Calculated properties

Formula	Space group	System	measured	Theory	Remark	Result
TaN	P63mc	-	TaN (phase not stated): bulk modulus = 288 GPa	PBE	-	bulk modulus 248 GPa
Na3BiSbCl9	P3m1	-	-	PBEsol	-	hole mass (harmonic mean over directions) 0.690 m_e
monoclinic ordered PbS0.9Se0.1	C2/m, monoclinic	-	-	r²SCAN	doubtful	electron effective mass 0.17 electron masses
monoclinic tungsten mononitride (WN)	C2/m, monoclinic	-	WN (P-6m2): volume = 10.23 Å³/atom (diffraction)	PET-OMAD-S (machine-learned potential)	doubtful	volume 12 Å³ per atom
CsCl-type ruthenium aluminide	-	ε_biax = +1.5% in the (111) plane	-	PBEsol	-	density of states within about 0.2 eV of the Fermi level 0.802 states/eV per atom; mean Fermi velocity 5.514 10⁵ m/s; energy relative to the unstrained cell 7.880 meV/atom; mean in-plane stress, positive in tension 6.404 GPa
orthorhombic MnCoPtNi	Pmm2, orthorhombic	ε_biax = +1% in the (100) plane	-	LDA	-	density of states within about 0.2 eV of the Fermi level 1.322 states/eV per atom; mean Fermi velocity 2.066 10⁵ m/s; spin polarisation near the Fermi level -5.89 %; largest spin moment on one atom 3.123 μB
orthorhombic ordered AlP0.5As0.5	Pmn2_1, orthorhombic	-	-	PBE	-	calculated smallest direct gap 1.425 eV
orthorhombic Ti2NbCo8Cu	Pmm2, orthorhombic	+2% equibiaxial strain in (001), other strain components zero	-	r²SCAN	-	density of states within about 0.4 eV of the Fermi level 1.358 states/eV per atom; energy relative to the unstrained cell 14.63 meV/atom; mean in-plane stress, positive in tension 9.594 GPa
wurtzite MgO	P63mc	-	-	r²SCAN	-	hole mass (harmonic mean over directions) 1.081 m_e
hexagonal TaVSe2Te2	P-6m2, hexagonal	in the unit cell of TaNbSe2Te2	-	LDA (VWN)	-	density of states within about 0.2 eV of the Fermi level 1.025 states/eV per atom; spin polarisation near the Fermi level -21.24 %; largest spin moment on one atom 0.616 μB
monoclinic ZrHf3Si2Ge2	Pm, monoclinic	-	-	r²SCAN	-	volume 18 Å³ per atom
CoF2	P42/mnm	+0.8% biaxial strain in the (001) plane	unstrained CoF2 (P42/mnm): volume = 11.68 Å³/atom (diffraction)	PBEsol	-	volume 11 Å³ per atom
Bi2FeAlO6	P4/mmm	-	-	PBEsol	-	density of states within about 0.2 eV of the Fermi level 0.333 states/eV per atom; spin polarisation near the Fermi level -58.60 %; largest spin moment on one atom 2.156 μB
SiGe	R-3m	+3% biaxial strain in the (10-10) plane, other dimensions held	Si0.5Ge0.5 (diamond-type random alloy, Fd-3m): highest zone-centre phonon = 490 cm⁻¹ (film, 300 K, Raman scattering)	GFN1-xTB (tight binding)	without LO-TO splitting	highest zone-center phonon 390 cm⁻¹
ZrSiC2	P3m1	-	-	RPBE	-	electron effective mass 0.58 electron masses
Ta3Ti2C5	C2/m	-	-	rev-vdW-DF2	doubtful: it includes the strain energy of another functional's geometry	formation energy -0.9 eV per atom
orthorhombic Cd2SnZnO4	Amm2, orthorhombic	-	-	PBE+D3(BJ)	-	volume 14 Å³ per atom
rhombohedral Mg3Co3B4O12	R3, rhombohedral	-	-	r²SCAN	-	magnetic moment 0.1 μB per atom
rhombohedral PbSi3CGe3	R3m, rhombohedral	P = 3 GPa	-	SCAN	-	density of states within about 0.2 eV of the Fermi level 0.140 states/eV per atom
K2ZnZrS4	F-43m	-	-	LDA	-	calculated smallest direct gap 1.408 eV
rhombohedral InGa2AlSb4	R3m, rhombohedral	ε_[0001] = -3%, uniaxial	-	PBEsol	-	volume 30 Å³ per atom
hexagonal InScO3	P6_3/mmc, hexagonal	-	-	PBE	doubtful	hole mass (harmonic mean over directions) 0.716 m_e
tetragonal CSi9	I-4, tetragonal	-	-	PET-OMat-S (machine-learned potential)	-	volume 18 Å³ per atom
rhombohedral bismuth ferrite (BiFeO3)	R3c, rhombohedral	-1.5% equibiaxial strain in (0001), other strain components zero	BiFeO3 (perovskite): saturation moment per atom = 0.01 μB (in a saturating field, 5 K, weak ferromagnetism of canted antiferromagnet, epitaxial film, SQUID magnetometry)	PBEsol	not the ground state	magnetic moment 0.6 μB per atom
Sn4Ge3Si5	Cm	+1% biaxial strain in the (010) plane	-	revPBE	-	volume 30 Å³ per atom
hexagonal FeVS2Se2	P-6m2, hexagonal	-	-	rVV10	-	formation energy -0.6 eV per atom
trigonal SnPtS4	P-3m1, trigonal	-	-	MACE-MPA-0+D3(BJ) (machine-learned potential)	without LO-TO splitting	highest zone-center phonon 337 cm⁻¹
trigonal Al2GaP2As	P3m1, trigonal	ε_biax = -1.5% in the (10-10) plane	-	PBE0@PBE	-	calculated smallest direct gap 3.051 eV
monoclinic lanthanum lutetium oxide (LaLuO3)	C2/m, monoclinic	-	-	MACE-MPA-0+D3(BJ) (machine-learned potential)	-	lowest optical phonon at the zone centre (negative if imaginary) 47.94 cm⁻¹
KLaO2	R-3m	-	-	LDA	-	hole mass (harmonic mean over directions) 1.501 m_e
SbB7N8	Cmm2	-	-	rev-vdW-DF2	-	density of states within about 0.4 eV of the Fermi level 0.181 states/eV per atom
tetragonal Hf2ZrC3	I4/mmm, tetragonal	in the unit cell of Hf2TiC3	-	PET-OMat-S (machine-learned potential)	-	lowest optical phonon at the zone centre (negative if imaginary) 139.8 cm⁻¹